Computed values

Ba₂HgO₂Br₂ (space group C2/m) by r2SCAN meta-GGA -> static permittivity 9.7
KNa₂VSe₄ (space group I4̄2m) by r2SCAN meta-GGA (remark: doubtful) -> static permittivity 10.2
CO₂ (carbon dioxide) (space group C2), -3% biaxial strain in the (001) plane, other dimensions held by r2SCAN meta-GGA -> static permittivity 5.0; vs observed: unstrained CO2 (Pa-3): static permittivity = 2.12 (polycrystal, 96% dense, time-domain reflectometry)
H₄PbNCl₃ (space group R3) by r2SCAN meta-GGA -> static permittivity 16.5